Simulation summary

When Lu2NiAg (Fm-3m) is calculated with r2SCAN, the formation energy is -0.3 eV per atom. When Y16Rh15In (Fm-3m, cubic) is calculated with r2SCAN, the formation energy is -0.8 eV per atom. We ran r2SCAN on ordered Mg0.75Zn0.25S (Pmn21, orthorhombic) and found that its formation energy is -1.5 eV per atom. When ZnSnSbAs (Cc, monoclinic) is calculated with r2SCANh, the formation energy is -0.2 eV per atom. When MgFeGaO4 (Imma, orthorhombic) is calculated with r2SCAN, the formation energy is -2.2 eV per atom. We ran r2SCAN on Mn3Fe4 (I4/mmm, tetragonal) and found that its formation energy is 0.1 eV per atom. We ran r2SCAN on Hg2Cd2ZnSe5 (I-4m2) and found that its formation energy is -0.6 eV per atom. We ran r2SCAN+rVV10 on NbMoSe4 (Pmmn, orthorhombic) and found that its formation energy is -0.9 eV per atom. We ran r2SCAN+rVV10 on AgHg3Cd8Se12 (P1, triclinic) and found that its formation energy is -0.5 eV per atom. When BaCaV4N8 (P-31m) is calculated with r2SCAN, the formation energy is -1.2 eV per atom. When NaGdSe2 (R-3m, rhombohedral) is calculated with r2SCAN, the formation energy is -2.0 eV per atom. When luzonite Ga0.75Al0.25As is calculated with r2SCAN, the formation energy is -0.5 eV per atom. We ran r2SCAN on HfMnSi2 (Pbam, orthorhombic) and found that its formation energy is -0.6 eV per atom. We ran r2SCAN on fluorite zirconia and found that its formation energy is -3.7 eV per atom. In experiments on ZrO2 (phase not stated), the formation enthalpy is -1090 kJ/mol (298 K). When La3Cu4 (Cmcm, orthorhombic) is calculated with r2SCAN, the formation energy is -0.1 eV per atom. We ran r2SCAN on CuTi6N4 (Cmcm, orthorhombic) and found that its formation energy is -1.5 eV per atom. We ran r2SCAN+rVV10 on Tl6SnBr8 (R-3) and found that its formation energy is -0.9 eV per atom. When CeCu4Al8 (I4/mmm, tetragonal) is calculated with r2SCAN+rVV10, the formation energy is -0.3 eV per atom. When La3TeS2 (P-3m1, trigonal) is calculated with PBEsol, the formation energy is -2.0 eV per atom. We ran r2SCAN on CuGeF6 (I4/mmm, tetragonal) and found that its formation energy is -2.3 eV per atom. We ran HSEsol on In4GeS4 (Pa-3, cubic) and found that its formation energy is -0.6 eV per atom. When InAlSb2 (P-4m2) is calculated with HSE06, the formation energy is -0.2 eV per atom. When AgInAl4Se8 (C2, monoclinic) is calculated with r2SCAN, the formation energy is -0.9 eV per atom. When L12 Pt3Zn (Pm-3m, cubic) is calculated with r2SCAN, the formation energy is -0.4 eV per atom. We ran r2SCAN on Ba3Fe2O6 (P21/c, monoclinic) and found that its formation energy is -2.4 eV per atom. When copper aluminum ditelluride (I-42d, tetragonal) is calculated with HSE06+D3, the formation energy is -0.4 eV per atom. We ran r2SCAN on Ti2ZnN (Cmcm, orthorhombic) and found that its formation energy is -1.2 eV per atom. When BaRh2Zn3 (Cmcm, orthorhombic) is calculated with r2SCAN+rVV10, the formation energy is -0.4 eV per atom. When Bi24PtAs7S48 (P1, triclinic) is calculated with r2SCAN+rVV10, the formation energy is -0.3 eV per atom. We ran B3LYP on La7CeAg8O16 (R-3m, rhombohedral) and found that its formation energy is -2.5 eV per atom. We ran HSE06 on BaBi2Nb2O9 (Fmm2) and found that its formation energy is -2.3 eV per atom. When Mg2Pt (Fd-3m, cubic) is calculated with r2SCAN, the formation energy is -0.7 eV per atom. When Mg2Pt (I4/mcm) is measured, the formation enthalpy is -196 kJ/mol (at 298 K, by solution calorimetry).